| formula | space group | system | functional | cell volume per atom [Å³/atom] | experiment |
|---|---|---|---|---|---|
| Ba4As2Te | I-42d | - | r2SCAN+rVV10 | 36.7 | - |
| Ag2NiSiSe4 | P1 | - | r2SCAN+rVV10 | 23.0 | - |
| AlCl3 | C2/m | no spin | r2SCAN | 23.4 | AlCl3 (C2/m): volume 22.09 Å³/atom (diffraction) |
| KBaSrYTi4O12 | P2/c | - | HSE06 | 16.0 | - |
| AlN | R-3 | - | r2SCAN | 11.8 | AlN (P63mc): volume 10.43 Å³/atom (diffraction) |
| Mn2Fe(CN)6 | P-31m | - | r2SCAN | 13.3 | - |
| NaY3Si4 | Pmmn | - | r2SCAN | 22.1 | - |
| AlV2O4 | Pmma | - | r2SCAN+U | 10.4 | AlV2O4 (Fd-3m): volume 9.82 Å³/atom (diffraction) |
| Bi8In3IrTa3AsO28 | P1 | - | HSE06 | 13.9 | - |
| Ni30OsSi9 | C2/m | - | r2SCAN | 10.6 | - |
| Sc3AlO6 | R-3 | - | r2SCAN+rVV10 | 10.9 | - |
| PtSiS | P2_13 | - | PBEsol | 16.0 | - |